[TASK] RuFrF6 (R-3m): maximum local spin moment = 2.262 μB
[DFT (r2SCAN)] TiNi2Cu (Pmmn): lattice parameter along the a axis = 4.193 Å, lattice parameter b = 5.132 Å, lattice constant c = 4.385 Å; vs measured: a = 5.067, b = 4.216, c = 4.495 Å (on the paper's own axes)
[DFT-PBEsol] Cu2CdSnSSe3 (Cm), Bi substituting for Se (site 2 of 2), 1 in 12: energy of substitution = 1.74 eV
[hybrid DFT (HSE06)] PtTa8 (I4/mmm) (remark: doubtful: it includes the strain energy of another functional's geometry): formation enthalpy = -0.25 eV/atom
[DFT (r2SCAN)] Y6SiAs2Se3 (C2/m), neutral Se vacancy (site 2 of 2), 36-atom cell: DOS within ~0.4 eV of EF = 0.297 states/eV per atom
[DFT (r2SCAN)] NbZrB2 (Amm2), neutral Nb antisite on the Zr site (Nb_Zr), 28-atom supercell: average outward movement of the atoms coordinating the defect site = -0.029 Å, largest displacement magnitude among host-lattice atoms = 0.037 Å
[PET-MAD-S 1.6 (machine-learned potential)] B2 RuTi (Pm-3m), Rh at the Ti position (Rh_Ti), 1 of 16 replaced: energy of substitution = 1.82 eV
[DFT-PBEsol] A15 AuTa3 (Pm-3n): DOS within ~0.4 eV of EF = 1.106 states/eV per atom
[hybrid DFT (HSE06)] Ni4Mg3P4 (C2/m): DOS within ~0.4 eV of EF = 0.285 states/eV per atom
[hybrid DFT (HSE06)] V3ZrC4 (R-3m) (remark: doubtful: it includes the strain energy of another functional's geometry): formation enthalpy = -0.58 eV/atom
[DFT (r2SCAN)] Fe2Nb (Fd-3m): DOS within ~0.4 eV of EF = 0.978 states/eV per atom, spin polarization near the Fermi level = 33.85 %, maximum local spin moment = 2.510 μB
[DFT (LDA)] full-Heusler AlFeCo2, Ag at the Co position (Ag_Co), x_Ag = 25%: DOS within ~0.4 eV of EF = 0.866 states/eV per atom, spin polarization near the Fermi level = -52.43 %, cell spin magnetic moment = 8.831 μB, maximum local spin moment = 2.601 μB
[DFT (r2SCAN)] Al4Cu3AgLa2 (P-4m2), neutral La antisite on the Al site (La_Al) (site 1 of 3), 30-atom supercell: average outward movement of the atoms coordinating the defect site = 0.241 Å, largest displacement magnitude among host-lattice atoms = 0.246 Å
[DFT (r2SCAN)] MgCu3S2Te2 (C2): DOS within ~0.4 eV of EF = 0.504 states/eV per atom
[DFT-PBEsol] Ga4Rh5Fe(1 1 0) surface (P4/mmm), film 6.3 angstroms in thickness: net magnetization = 0.41 μ_B/atom
[PBEsol+D3(BJ)] Ga2InTeSe2 (P1), Br at the Se position (Br_Se) (site 4 of 4), 1 of 12 replaced (remark: doubtful: it includes the strain energy of another functional's geometry): energy of substitution = 0.54 eV